{"compound": "Li2NaInCl6", "space_group": "R3", "system": "-2.4% biaxial strain in the (10-10) plane, other dimensions held", "method": "PBEsol", "remark": "without LO-TO splitting", "top optical phonon [cm⁻¹]": 308}
{"compound": "SrO2", "space_group": "Pa-3", "method": "PBEsol", "remark": "without LO-TO splitting", "top optical phonon [cm⁻¹]": 890, "measured": "SrO2 (I4/mmm): highest zone-centre phonon 865 cm⁻¹ (powder, Raman)"}
{"compound": "CoCu2In2", "space_group": "P3m1", "system": "same cell size and shape as CoAu2In2", "method": "PBEsol", "remark": "without LO-TO splitting", "top optical phonon [cm⁻¹]": 179}
{"compound": "Mg5S4Te", "space_group": "I-4m2", "system": "(001) plane strained biaxially by +2%", "method": "SG4", "remark": "without LO-TO splitting", "top optical phonon [cm⁻¹]": 364}
{"compound": "Pb5C3Ge2", "space_group": "I-4m2", "method": "r²SCAN", "remark": "without LO-TO splitting", "top optical phonon [cm⁻¹]": 465}
{"compound": "FeCd2Ag", "space_group": "P4/mmm", "system": "(001) plane strained biaxially by +3%", "method": "r²SCAN", "remark": "doubtful: the differences between the cells may be largely numerical noise or rounding; without LO-TO splitting", "top optical phonon [cm⁻¹]": 192}
{"compound": "La2H2ClI3", "space_group": "P3m1", "method": "HSE06+D3", "remark": "without LO-TO splitting", "top optical phonon [cm⁻¹]": 951}
{"compound": "MoW2N6", "space_group": "C222", "system": "under 0.5 GPa pressure", "method": "r²SCAN", "remark": "without LO-TO splitting", "top optical phonon [cm⁻¹]": 1195}
{"compound": "AgCuGa2O4", "space_group": "P-6m2", "system": "(0001) plane strained biaxially by -1.2%", "method": "HSE06", "remark": "without LO-TO splitting", "top optical phonon [cm⁻¹]": 751}
{"compound": "trigonal BaSi2", "system": "(10-10) plane strained biaxially by +1.5%, remaining dimensions unchanged", "method": "SOGGA", "remark": "without LO-TO splitting", "top optical phonon [cm⁻¹]": 416, "measured": "BaSi2 (orthorhombic, Pnma): highest zone-centre phonon 486 cm⁻¹ (film, Raman microscopy)"}
{"compound": "HfTi3O8", "space_group": "Pm", "method": "r²SCAN", "remark": "without LO-TO splitting", "top optical phonon [cm⁻¹]": 1005}
{"compound": "SrIn5", "space_group": "P6/mmm", "system": "shear strain of +1.12% between the [11-20] and [0001] directions", "method": "PBEsol", "remark": "without LO-TO splitting", "top optical phonon [cm⁻¹]": 132}